DFT results

DFT-r2SCAN run on rhombohedral IrRh intermetallic in R-3m finished: lattice constant a = 2.703 Å, lattice constant c = 13.22 Å, density = 17.56 g/cm³, mean distance to the nearest neighbour = 2.701 Å, mean distance from Ir to its 12 nearest neighbours = 2.702 Å
DFT-r2SCAN run on monoclinic Tl2HSBr in P21/m, uniaxial strain ∥ [100]: -2% finished: lattice constant a = 6.469 Å, lattice constant b = 4.699 Å, lattice constant c = 9.358 Å, density = 6.432 g/cm³, mean distance to the nearest neighbour = 2.393 Å, shortest distance from Tl to its first shell of neighbours = 3.098 Å
DFT-r2SCAN run on orthorhombic AlGa2NAs2 in Imm2 finished: lattice constant a = 3.705 Å, lattice constant b = 3.778 Å, lattice constant c = 15.46 Å, density = 5.067 g/cm³, mean distance to the nearest neighbour = 2.216 Å, shortest distance from Al to its first shell of neighbours = 2.018 Å
DFT-r2SCAN run on cubic BaFeO3 finished: lattice constant a = 3.939 Å, density = 6.551 g/cm³, mean distance to the nearest neighbour = 2.133 Å, shortest distance from Ba to its first shell of neighbours = 2.786 Å, longest distance from Ba to its first shell of neighbours = 2.786 Å [expt.: a = 3.97 Å (cubic perovskite, powder); BaFeO3 (perovskite type): density 6.303 g/cm³ (X-ray cell volume)]
DFT-r2SCAN run on double perovskite K2LiAlH6, P = 3 GPa finished: lattice constant a = 7.573 Å, density = 1.808 g/cm³, mean distance to the nearest neighbour = 1.967 Å, shortest distance from K to its first shell of neighbours = 2.681 Å, longest distance from K to its first shell of neighbours = 2.681 Å, change in volume = -7.635 % [expt.: K2LiAlH6 (R-3m) at ambient pressure: density 1.571 g/cm³]
DFT-PBEsol run on monoclinic ordered Si0.5Ge0.375Sn0.125 in Cm, (001) in-plane biaxial strain of -1% finished: lattice constant a = 14.17 Å, lattice constant b = 3.964 Å, lattice constant c = 6.573 Å, density = 4.056 g/cm³, mean distance to the nearest neighbour = 2.394 Å, shortest distance from Ge to its first shell of neighbours = 2.356 Å
DFT-r2SCAN run on β-MnB, (100) in-plane biaxial strain of -2% finished: lattice constant a = 5.574 Å, lattice constant b = 2.898 Å, lattice constant c = 4.025 Å, density = 6.718 g/cm³, mean distance to the nearest neighbour = 1.957 Å, shortest distance from Mn to its first shell of neighbours = 2.139 Å [expt.: MnB (Pnma): a = 5.563, b = 2.977, c = 4.147 Å (300 K, diffraction, on the paper's own axes); unstrained MnB (Pnma): density 6.37 g/cm³ (X-ray density)]
DFT-r2SCAN run on orthorhombic molybdenum zirconium titanium nitride MoZr2TiN4 in Cmmm (remark: doubtful: the k-mesh, or the interpolation on it, may be too coarse) finished: lattice constant a = 6.306 Å, lattice constant b = 8.879 Å, lattice constant c = 3.133 Å